At the DFT (PBEsol) level, ScMn3S4 in R-3m shows an E$_f$ of -0.85 eV per atom.
At the HSE06 hybrid DFT level, LaRhGa$_4$Si$_2$ in P4/mmm, tetragonal shows an E$_f$ of -0.59 eV per atom.
According to rSCAN, Hf5Pd in Cmmm (remark: doubtful: it includes the strain energy of another functional's geometry) has an E$_f$ of -0.15 eV per atom.
At the DFT (PBEsol) level, Rh$_2$CoPb in I4/mmm, tetragonal shows an E$_f$ of 0.14 eV per atom.
According to HSE06 hybrid DFT, Tl2SiS3 in C2/m has an E$_f$ of -0.65 eV per atom.
At the PET-OMAD-S (machine-learned potential) level, ZrTaV$_4$ in I2$_1$2$_1$2$_1$, orthorhombic shows an E$_f$ of -0.01 eV per atom.
According to DFT-LDA, Rb₂InBiI₆ in R3, #146 (remark: doubtful: it includes the strain energy of another functional's geometry) has an E$_f$ of -1.13 eV per atom.
According to r2SCAN meta-GGA, Cd8S6TeSe in Pm has an E$_f$ of -0.74 eV per atom.
According to optB88-vdW, Pt$_5$Al$_6$ in Immm, orthorhombic (remark: doubtful: it includes the strain energy of another functional's geometry) has an E$_f$ of -0.94 eV per atom.
At the DFT (PBEsol) level, PbSn$_4$Se$_5$ in C2/m, monoclinic shows an E$_f$ of -0.46 eV per atom.
According to r2SCAN meta-GGA, Zr3Au5 in P4/mmm has an E$_f$ of -0.62 eV per atom.
According to LAK, Zn2CdO3 in Cmc21 (remark: doubtful: it includes the strain energy of another functional's geometry) has an E$_f$ of -1.65 eV per atom.
At the MS1 level, MnNi$_6$Al in P4/mmm, tetragonal (remark: doubtful: it includes the strain energy of another functional's geometry) shows an E$_f$ of -0.33 eV per atom.
At the DFT (PBEsol) level, Ir2ZnAl in P42/mmc shows an E$_f$ of -0.57 eV per atom.
At the DFT-LDA level, Y3IrCuNiAl3 in P-62c (remark: doubtful: it includes the strain energy of another functional's geometry) shows an E$_f$ of -0.65 eV per atom.
At the PET-MAD-S 1.6 (machine-learned potential) level, Sc6Zn5Al in Cmmm shows an E$_f$ of -0.46 eV per atom.
At the DFT (PBEsol) level, Pb$_2$ZnS$_2$Se in Cmc2$_1$, orthorhombic shows an E$_f$ of -0.47 eV per atom.
According to DFT-LDA, Ti$_3$WRu$_3$Co in P4mm, tetragonal (remark: doubtful) has an E$_f$ of -0.46 eV per atom.
As measured, LuPO4 (I41/amd) has a formation enthalpy of -1956 kJ/mol (powder, 298.15 K, oxide-melt solution calorimetry). At the SevenNet-l3i5 (machine-learned potential) level, LuPO$_4$ (lutetium phosphate) in P4/nbm, tetragonal shows an E$_f$ of -2.89 eV per atom.
According to r2SCAN meta-GGA, ordered Ta$_{0.75}$Nb$_{0.25}$ in Cmcm, orthorhombic has an E$_f$ of 0.00 eV per atom.
According to r2SCAN+D3(BJ), Y$_3$ScBi$_4$O$_{12}$ in Pm, monoclinic has an E$_f$ of -2.47 eV per atom.
At the SCAN level, Fe$_2$InS$_2$ in I4/mmm, tetragonal (remark: doubtful: it includes the strain energy of another functional's geometry) shows an E$_f$ of -0.24 eV per atom.
According to PET-OMAD-S (machine-learned potential), HfVMoGa$_4$ in I$\bar{4}$m2, tetragonal has an E$_f$ of -0.35 eV per atom.
At the DFT-LDA level, Fe3Co2PdNi6 in Pmm2 (remark: doubtful: it includes the strain energy of another functional's geometry) shows an E$_f$ of -0.02 eV per atom.